- rhombohedral CdBa<sub>2</sub>TeO<sub>6</sub> in #148, +1.2% biaxial strain parallel to (0001): DFT-PBEsol lowest zone-center optical phonon frequency (negative if imaginary) 65.04 1/cm, ⟨ε<sub>∞</sub>⟩ 4.776, long-wavelength index of refraction (isotropic average) 2.185
- MgHf2In3 in P2/m: DFT (LDA) DOS near E<sub>F</sub> (about ±0.4 eV) 0.402 states/eV per atom
- orthorhombic PtRb<sub>2</sub>S<sub>2</sub> in #71: DFT-r2SCAN crystallographic density D<sub>x</sub> 5.406 g/cm3, mean NN distance 2.783 angstrom, a 3.649 angstrom, unit-cell parameter b 7.330 angstrom, c-axis lattice parameter 9.878 angstrom, mean distance between the rubidium site and the 17 closest atoms 3.754 angstrom [expt.: a = 3.64, b = 7.33, c = 9.87 Å (diffraction, on the paper's own axes)]
- hexagonal InVTiC in #187: vdW-DF3-opt2 formation energy per atom -0.57 eV atom⁻¹
- cubic PtZrBa<sub>2</sub>O<sub>6</sub> in #225: PET-OMAD-S (machine-learned potential) B<sub>0</sub> 169 GPa
- tetragonal SnZn<sub>2</sub>Te<sub>4</sub> in #111: PET-MAD-S 1.6 (machine-learned potential) elastic stiffness c44 28.82 GPa, Γ-point frequency of the computational cell's topmost phonon branch 195.2 1/cm, Voigt-Reuss-Hill Poisson ratio ν<sub>VRH</sub> 0.245, longitudinal sound speed in the polycrystalline material 3.277 km/s, transverse sound velocity v<sub>t</sub> of the polycrystalline aggregate 1.905 km/s, elastic Debye temperature θ<sub>D</sub> 197.8 K
- trigonal Ca<sub>2</sub>SCl<sub>2</sub> in #164: DFT (LDA) electron band mass 0.60 mₑ
- orthorhombic GaPd<sub>4</sub> in #65: DFT (LDA) DOS near E<sub>F</sub> (about ±0.2 eV) 0.567 states/eV per atom